Sc3In2GaN6 in R3
functional: GGA-PBE
mass density: 4.958 g/cm3
⟨d_NN⟩: 2.064 Å
a-axis lattice constant: 6.076 Å
c-axis lattice parameter: 16.29 Å
avg. distance from In to its 4 NNs: 2.191 Å
avg. distance from Ga to its 4 NNs: 1.994 Å

GaInMgN4Sn in Pm
functional: GGA-PBEsol
mass density: 5.847 g/cm3
⟨d_NN⟩: 2.020 Å
a-axis lattice constant: 5.465 Å
unit-cell edge length b: 3.364 Å
c-axis lattice parameter: 5.925 Å
lattice parameter β (conventional cell): 90.17 °

AgAlSSe in Cc
functional: GGA-PBE
mass density: 4.371 g/cm3
⟨d_NN⟩: 2.385 Å
a-axis lattice constant: 8.317 Å
unit-cell edge length b: 8.329 Å
c-axis lattice parameter: 6.752 Å
lattice parameter β (conventional cell): 127.0 °

AgF3Rb in I4/mcm
functional: r²SCAN
mass density: 5.036 g/cm3
⟨d_NN⟩: 2.320 Å
a-axis lattice constant: 6.171 Å
c-axis lattice parameter: 8.670 Å
avg. distance from Rb to its 12 NNs: 3.079 Å
lab value: a = 6.339, c = 8.437 Å (tetragonal distorted perovskite, 300 K, powder XRD)

Sn2CSi9 in P3
functional: GGA-PBE
mass density: 3.437 g/cm3
⟨d_NN⟩: 2.225 Å
a-axis lattice constant: 6.659 Å
c-axis lattice parameter: 6.318 Å
avg. distance from Sn to its 4 NNs: 2.654 Å
avg. distance from C to its 4 NNs: 1.962 Å

CNZr2 in P4/mmm
functional: GGA-PBE
mass density: 6.871 g/cm3
⟨d_NN⟩: 2.326 Å
avg. distance from N to its 6 NNs: 2.327 Å
avg. distance from C to its 6 NNs: 2.327 Å

CsNaBeF4 in P63
functional: GGA-PBEsol
mass density: 3.220 g/cm3
⟨d_NN⟩: 1.861 Å
a-axis lattice constant: 5.539 Å
c-axis lattice parameter: 9.351 Å
avg. distance from Cs to its 9 NNs: 3.109 Å

GeO8SiTaY in I-4m2
functional: GGA-PBE
mass density: 5.861 g/cm3
⟨d_NN⟩: 1.787 Å
a-axis lattice constant: 6.788 Å
c-axis lattice parameter: 6.130 Å
avg. distance from Si to its 4 NNs: 1.660 Å
avg. distance from Ge to its 4 NNs: 1.757 Å

As2Mg6PSb in Fmm2
functional: GGA-PBEsol
mass density: 3.063 g/cm3
⟨d_NN⟩: 2.634 Å
a-axis lattice constant: 8.681 Å
unit-cell edge length b: 8.862 Å
c-axis lattice parameter: 12.64 Å
avg. distance from P to its 6 NNs: 2.595 Å

Al2As6Ga3In in Cm
functional: GGA-PBE
mass density: 4.657 g/cm3
⟨d_NN⟩: 2.495 Å
a-axis lattice constant: 21.34 Å
unit-cell edge length b: 4.097 Å
c-axis lattice parameter: 6.747 Å
lattice parameter β (conventional cell): 90.00 °

HfO16Si4Sn2Zr in P-4m2
functional: GGA-PBE
mass density: 5.468 g/cm3
⟨d_NN⟩: 1.725 Å
a-axis lattice constant: 6.624 Å
c-axis lattice parameter: 6.060 Å
avg. distance from Hf to its 8 NNs: 2.193 Å
avg. distance from Zr to its 8 NNs: 2.204 Å

seifertite (SiO2) in Pbcn
functional: GGA-PBEsol
mass density: 4.306 g/cm3
⟨d_NN⟩: 1.771 Å
a-axis lattice constant: 4.084 Å
unit-cell edge length b: 5.044 Å
c-axis lattice parameter: 4.501 Å
avg. distance from Si to its 6 NNs: 1.788 Å
lab value: density = 4.2949 g/cm³ (seifertite), a = 4.099, b = 5.018, c = 4.547 Å (powder, on the paper's own axes)

LuMgY in C2
functional: GGA-PBEsol
mass density: 5.852 g/cm3
⟨d_NN⟩: 3.330 Å
a-axis lattice constant: 10.09 Å
unit-cell edge length b: 5.867 Å
c-axis lattice parameter: 6.458 Å
lattice parameter β (conventional cell): 121.1 °

Ge4MoSi4W3 in I4mm
functional: GGA-PBEsol
mass density: 10.30 g/cm3
⟨d_NN⟩: 2.619 Å
a-axis lattice constant: 4.601 Å
c-axis lattice parameter: 16.00 Å
avg. distance from W to its 10 NNs: 2.656 Å
avg. distance from Mo to its 10 NNs: 2.653 Å

Cu3In2O6Sc in C2/m
functional: GGA-PBEsol
mass density: 5.806 g/cm3
⟨d_NN⟩: 1.907 Å
a-axis lattice constant: 5.685 Å
unit-cell edge length b: 9.847 Å
c-axis lattice parameter: 6.037 Å
lattice parameter β (conventional cell): 108.2 °

Li3Mg5 in Im-3m
functional: GGA-PBEsol
mass density: 1.434 g/cm3
⟨d_NN⟩: 2.991 Å
a-axis lattice constant: 6.908 Å
avg. distance from Li to its 8 NNs: 2.991 Å
avg. distance from Mg to its 8 NNs: 2.991 Å

SnPbGe2Si2 in Cm
functional: r²SCAN
mass density: 5.554 g/cm3
⟨d_NN⟩: 2.481 Å
a-axis lattice constant: 13.91 Å
unit-cell edge length b: 4.196 Å
c-axis lattice parameter: 11.97 Å
lattice parameter β (conventional cell): 115.5 °

Lu2Sc2As3P in I4/mmm
functional: GGA-PBE
mass density: 6.709 g/cm3
⟨d_NN⟩: 2.757 Å
a-axis lattice constant: 5.570 Å
c-axis lattice parameter: 11.10 Å
avg. distance from P to its 6 NNs: 2.765 Å
avg. distance from As to its 6 NNs: 2.787 Å

Li6CdCl8 in Fm-3m
functional: GGA-PBE
mass density: 2.547 g/cm3
⟨d_NN⟩: 2.613 Å
a-axis lattice constant: 10.45 Å
avg. distance from Li to its 6 NNs: 2.613 Å

C7NZr8 in Fm-3m
functional: GGA-PBE
mass density: 6.631 g/cm3
⟨d_NN⟩: 2.347 Å
a-axis lattice constant: 9.395 Å
avg. distance from N to its 6 NNs: 2.352 Å
avg. distance from C to its 6 NNs: 2.348 Å

Ca3CdCl12Rb4 in Im-3m
functional: DFT-LDA
mass density: 2.973 g/cm3
⟨d_NN⟩: 2.796 Å
a-axis lattice constant: 10.38 Å
avg. distance from Ca to its 6 NNs: 2.606 Å
avg. distance from Cd to its 6 NNs: 2.557 Å

AlGa2O6Sc in R3
functional: GGA-PBEsol
mass density: 5.181 g/cm3
⟨d_NN⟩: 1.922 Å
a-axis lattice constant: 5.021 Å
c-axis lattice parameter: 13.54 Å
avg. distance from Al to its 6 NNs: 1.928 Å
avg. distance from Sc to its 6 NNs: 2.113 Å

Ga3N10Sc6Y in Pm
functional: GGA-PBEsol
mass density: 5.288 g/cm3
⟨d_NN⟩: 2.146 Å
a-axis lattice constant: 7.022 Å
unit-cell edge length b: 4.490 Å
c-axis lattice parameter: 7.050 Å
lattice parameter β (conventional cell): 90.04 °

Hg2SeS in P-4m2
functional: DFT-LDA
mass density: 8.033 g/cm3
⟨d_NN⟩: 2.560 Å
avg. distance from Se to its 4 NNs: 2.625 Å
avg. distance from S to its 4 NNs: 2.538 Å